When CoRh (P4/mmm, #123) (at p = 3 GPa) is calculated with DFT-PBE, the relative volume change is -1.351 %. When L12 scandium trialuminide is calculated with DFT-PBE, the average volume per atom is 17.3 Å3/atom. We ran DFT-PBE on Pb2LaNbO6 (Pmm2) (-1% uniaxial strain along [001]) and found that its average volume per atom is 18.2 Å3/atom. Measurements on unstrained Ba2CaMoO6 (Fm-3m) find a highest zone-centre phonon of 802 cm⁻¹ (powder, Raman). When cubic double perovskite Ba2CaMoO6 (+3% equibiaxial strain in (001), other strain components zero) is calculated with DFT-PBE (remark: without LO-TO splitting), the ω_max(Γ) is 735 cm^-1. When monoclinic hafnium oxide (P21/c, #14) is calculated with DFT-PBE, the electron effective mass m* is 1.32 m_0. When RbAu5 (P6/mmm) is measured, the volume is 21.30 Å³/atom (diffraction). We ran SCAN on RbAu5 (P6/mmm) and found that its average volume per atom is 21.8 Å3/atom. When Zr3Se2S4 (P-1, #2) (ε_biax = +0.5% in the (001) plane) is calculated with TASK, the hole effective mass mh* harmonically averaged over directions is 0.831 m_0. We ran MACE-MPA-0 (machine-learned potential) on VFeC (P3m1, #156) (+0.8% uniaxial deformation along [0001]) and found that its E(ε) − E(0) is 0.349 meV per atom and its stress along the uniaxial loading direction (positive for tension) is 1.444 GPa. We ran PET-OMAD-S (machine-learned potential) on Co2InSb (C2/m, #12) (ε_biax = -3% in the (100) plane) and found that its average volume per atom is 15.5 Å3/atom. We ran DFT-PBEsol on Pb4S2SeTe (P3m1, #156) (remark: without LO-TO splitting) and found that its ω_max(Γ) is 225 cm^-1. When zincblende aluminum phosphide (F-43m, #216) (ε_biax = -1.6% in the (001) plane) is calculated with DFT-PBE, the average volume per atom is 20.6 Å3/atom. We ran PET-OMat-S (machine-learned potential) on WMoN2 (P-3m1) and found that its formation energy per atom is -0.39 eV atom⁻¹. When GeO2 (germanium dioxide) (I41/amd, #141) is calculated with DFT-PBEsol, the total energy with respect to the C2/c structure is -52.99 meV per atom. We ran DFT-PBEsol on TiHf (Pmm2, #25) (+2% uniaxial deformation along [100]) and found that its average volume per atom is 19.3 Å3/atom. We ran DFT (LDA) on In4PBi3 (Amm2, #38) (+1% uniaxial deformation along [010]) and found that its electronic density of states near the Fermi level (within about 0.2 eV) is 0.454 states/eV per atom, its E(ε) − E(0) is 0.068 meV per atom and its stress along the uniaxial loading direction (positive for tension) is 0.166 GPa. We ran DFT-PBE on KCaZrTaO6 (F-43m, #216) (at p = 2 GPa) and found that its theoretical direct gap Eg,dir is 2.782 eV. Experimentally, InAs (F-43m) has a volume of 27.79 Å³/atom (diffraction). We ran SCAN on zincblende indium arsenide (F-43m, #216) and found that its average volume per atom is 28.2 Å3/atom. We ran SevenNet-l3i5 (machine-learned potential) on MgCdTi2O6 (R3, #146) (+1.2% uniaxial deformation along [1-100]) and found that its average volume per atom is 11.4 Å3/atom. When GeSiO4 (P21/c, #14) is calculated with HSE06@PBE, the theoretical direct gap Eg,dir is 4.963 eV. We ran optB88-vdW on B2 ScAl (Pm-3m) (-1% biaxial strain in the (001) plane) (remark: without LO-TO splitting) and found that its ω_max(Γ) is 269 cm^-1. When TaNbCN (R3m, #160) is calculated with WC, the electronic density of states near the Fermi level (within about 0.2 eV) is 0.297 states/eV per atom and the average vF is 7.853 10⁵ m/s. When K2PbO3 (potassium plumbate) (Cmcm, #63) is calculated with DFT-PBEsol, the mass per unit volume is 4.941 g/cc, the nearest-neighbor distance averaged over all atoms is 2.257 Å, the unit cell dimension a is 10.47 Å, the unit-cell parameter b is 7.131 Å, the c-axis lattice parameter is 6.002 Å and the average distance from the K site to its 5 nearest neighbors is 2.798 Å. We ran vdW-DF2 on SnGeO4 (P21/c, #14) (ε_biax = -0.5% in the (001) plane) and found that its E(ε) − E(0) is 0.418 meV per atom and its avg. in-plane stress (+ = tension) is -1.086 GPa. We ran DFT-PBEsol on ScAlN2 (C2/m, #12) (-3% uniaxial deformation along [001]) and found that its E(ε) − E(0) is 11.17 meV per atom and its stress along the uniaxial loading direction (positive for tension) is -12.38 GPa. When Co3PdSi4 (R3, #146) is calculated with r2SCAN+rVV10, the electronic density of states near the Fermi level (within about 0.2 eV) is 0.406 states/eV per atom. When InCrBr3 (P21/c, #14) is calculated with PET-OMat-S (machine-learned potential), the formation energy per atom is -0.79 eV atom⁻¹. We ran DFT-PBEsol on Cd3S2Se (P3m1, #156) and found that its minimum optical phonon frequency ω_min at the Γ point (imaginary modes negative) is 24.47 cm^-1. When HfTiTaN3 (P-3m1, #164) is calculated with PET-OMAD-S (machine-learned potential), the minimum optical phonon frequency ω_min at the Γ point (imaginary modes negative) is 70.22 cm^-1. We ran DFT-PBEsol on Hf2SiN4 (Cc, #9) and found that its electron effective mass m* is 1.30 m_0. We ran SCAN on CdNiTe2 (Cm, #8) and found that its electronic density of states near the Fermi level (within about 0.4 eV) is 0.780 states/eV per atom. When Cu2AsCl (P-6m2, #187) (at p = 6 GPa) is calculated with DFT (LDA), the electronic density of states near the Fermi level (within about 0.4 eV) is 0.272 states/eV per atom. We ran PET-OMat-S (machine-learned potential) on Cu7Ni (Fm-3m) (-2.4% biaxial strain in the (001) plane, other dimensions held) and found that its E(ε) − E(0) is 14.50 meV per atom and its avg. in-plane stress (+ = tension) is -8.945 GPa.